DFT results

Calculations on lithium nickel scandium oxide (LiNi$_{2}$ScO$_{4}$) (Cmmm) with r²SCAN yield a ΔH$_{f}$ of -2.18 eV atom⁻¹.

Calculations on lead tin oxide (PbSnO$_{3}$) (Imma) with r²SCAN yield a magnetization M of 0.00 μB/atom.

With r²SCAN, we obtain for beryllium arsenide (BeAs$_{2}$) (I4$_{1}$/amd) a ΔH$_{f}$ of -0.22 eV atom⁻¹.

With GGA-PBE, we obtain for C14 Laves phase ZrRu$_{2}$ a magnetization M of 0.00 μB/atom.

Calculations on hafnium zirconium cobalt boride (HfZrCo$_{6}$B$_{4}$) (P6/mmm) with r²SCAN yield a shear modulus G of 158.8 GPa and a Young's modulus E of 396 GPa.

Calculations on sodium aluminum fluoride (Na$_{5}$Al$_{4}$F$_{17}$) (Immm) with r²SCAN yield a volume per atom of 12.3 Å³ per atom.

With r²SCAN, we obtain for holmium nickel germanide (HoNiGe$_{3}$) (Cmmm) a volume per atom of 17.6 Å³ per atom.

Calculations on TiOF (Pna21) with r2SCAN+U yield a ΔH$_{f}$ of -3.37 eV atom⁻¹.

Calculations on Na2P3 (Fmmm) with r²SCAN yield a magnetization M of 0.00 μB/atom.

Calculations on gold iodide (AuI$_{2}$) (P2$_{1}$/c) with r2SCAN+rVV10 yield a magnetization M of 0.00 μB/atom.

With GGA-PBEsol, we obtain for fct CoPt a magnetization M of 1.11 μB/atom. Measurements on CoPt (P4/mmm) find a net moment of 1.2 μB/atom.

Calculations on barium lanthanum manganese silicide (BaLa$_{2}$Mn$_{4}$Si$_{4}$) (I4/mmm) with r²SCAN yield a ΔH$_{f}$ of -0.50 eV atom⁻¹.

Calculations on GdCo3B2 (P6/mmm) with r²SCAN yield a shear modulus G of 137 GPa and a Young's modulus E of 337 GPa.

Calculations on barium iron oxide (BaFe$_{4}$O$_{7}$) (Pmmn) with r2SCAN+U yield a volume per atom of 13.3 Å³ per atom. As measured, BaFe4O7 (P63/m) has a volume of 13.27 Å³/atom (diffraction).

With GGA-PBE, we obtain for scandium copper antimonide (ScCuSb) (P6$_{3}$mc) a magnetization M of 0.00 μB/atom.

Calculations on gallium hafnium telluride (Ga$_{2}$HfTe$_{4}$) (P6$_{3}$/mmc) with r²SCAN yield a magnetization M of 0.00 μB/atom.

Calculations on silver mercury oxide (Ag$_{2}$HgO$_{2}$) (C2/m) with HSE yield a theoretical smallest direct gap of 1.52 eV.

Calculations on TaCo intermetallic (Pm$\bar{3}$m) with r²SCAN yield a volume per atom of 14.5 Å³ per atom.

Calculations on AgHgTeI (Pmma) with HSE yield a theoretical energy band gap of 2.10 eV.

Calculations on Co3O4 (I-4) (transition: Curie) with r2SCAN+U fit to orders yield a θ$_{CW}$ (fit to energies of magnetic configurations) of -966 K. Measurements on Co3O4 (Fd-3m) find a Curie-Weiss temperature of -110 K.

With r2SCAN+rVV10, we obtain for AgIn$_{2}$AsTe$_{2}$ (I$\bar{4}$m2) a volume per atom of 31.6 Å³ per atom.

Calculations on thallium indium chromium oxide (TlInCr$_{2}$O$_{8}$) (C2/m) with r²SCAN yield a magnetization M of 0.00 μB/atom.

Calculations on ScVAl4 (F-43m) (no spin) with r²SCAN yield a shear modulus G of 93 GPa and a Young's modulus E of 218 GPa.

With GGA-PBE, we obtain for tantalum rhodium boride (Ta$_{4}$RhB$_{4}$) (C2/m) a crystallographic density D$_{x}$ of 13.69 g/cm^3, a ΔE vs. competing phases of 36 meV/atom, a cohesive energy per atom of 7.77 eV atom⁻¹ and a total density of states (TDOS) at E$_{F}$ of 0.42 per eV per atom.

With GGA-PBE, we obtain for Li2(N3)Cl (Pmn21) a shear modulus G of 5.9 GPa and a Young's modulus E of 16 GPa.

Calculations on FeCrO3F3 (C2/m) with GGA-PBE yield a max. atomic moment of 3.71 μ_B, a spontaneous magnetization of 0.00 T and an E(lowest non-FM order) − E(FM) of -246 meV per magnetic atom.

With r²SCAN, we obtain for scheelite-type GdVO$_{4}$ a magnetization M of 0.00 μB/atom.

Calculations on CaHg$_{2}$ intermetallic (I4/mmm) with r²SCAN yield a crystallographic density D$_{x}$ of 9.78 g/cm^3, a ΔE vs. competing phases of 27 meV/atom, a cohesive energy per atom of 1.50 eV atom⁻¹ and a total density of states (TDOS) at E$_{F}$ of 0.30 per eV per atom.

With PBEsol+DMFT at 600 K with a fixed double counting, we obtain for fcc CoH (double counting: fixed, kelvin: 600) a smaller of the magnetic-ion shares of the valence and conduction band edge states in DMFT, taken as 0 when no gap exists or a wide band sets it of 0.0 % and an average long-lived magnetic moment of the Co atoms from DMFT of 1.3 μ_B.

Calculations on thallium barium iodide (TlBaI$_{3}$) (R$\bar{3}$) with HSEsol yield a ΔH$_{f}$ of -1.44 eV atom⁻¹.

With r2SCAN+U, we obtain for cobalt manganese iron oxide (CoMn$_{2}$Fe$_{3}$O$_{8}$) (R$\bar{3}$m) a theoretical energy band gap of 0.40 eV.

Calculations on AgCr$_{2}$Se$_{3}$Br (Ima2) with r²SCAN yield a max. atomic moment of 3.01 μ_B, a spontaneous magnetization of 0.44 T and an E(lowest non-FM order) − E(FM) of 37 meV per magnetic atom.